Computed values

GdPdSb (gadolinium palladium antimonide) in F-43m was studied in PET-OMat-S (machine-learned potential), where its volume equals 25 Å³/atom.
Within r2SCAN meta-GGA, BeZn3Se4 (beryllium zinc selenide) in Pm (+1.6% biaxial strain in the (010) plane) is found to have a volume of 22 Å³/atom.
Within r2SCAN meta-GGA, ordered Mg0.25Zn0.25Cd0.5Te0.5Se0.5 in Cm is found to have a volume of 30 Å³/atom.
Within DFT (PBEsol), ordered AlTlS0.5Se1.5 in P3m1 is found to have a volume of 22 Å³/atom.
Within HSE12s+SOC, Hf2S (hafnium sulfide) in P63/mmc is found to have a volume of 19 Å³/atom.
Experiment gives unstrained LiIO3 (P63) a volume of 13.44 Å³/atom (diffraction). Within SCAN+rVV10, α-LiIO3 (+1.6% biaxial strain in the (0001) plane) (remark: doubtful: the cell isn't fully relaxed) is found to have a volume of 13 Å³/atom.
Within r2SCAN meta-GGA, Cs4RbCuO2Se in P4/mmm is found to have a volume of 35 Å³/atom.
intermetallic ZrCuPdAl in F-43m was studied in DFT-LDA, where its volume equals 15 Å³/atom.
RaMg2S3 in Immm was studied in PET-MAD-S 1.6 (machine-learned potential), where its volume equals 24 Å³/atom.
Within r2SCAN meta-GGA, Sn3Ge3S3Te2Se in Cm is found to have a volume of 26 Å³/atom.
Within HSE06 hybrid DFT, Li2CdSnBr6 in R3 is found to have a volume of 28 Å³/atom.
Within HSE06 hybrid DFT, TlGaPAs in R3m is found to have a volume of 25 Å³/atom.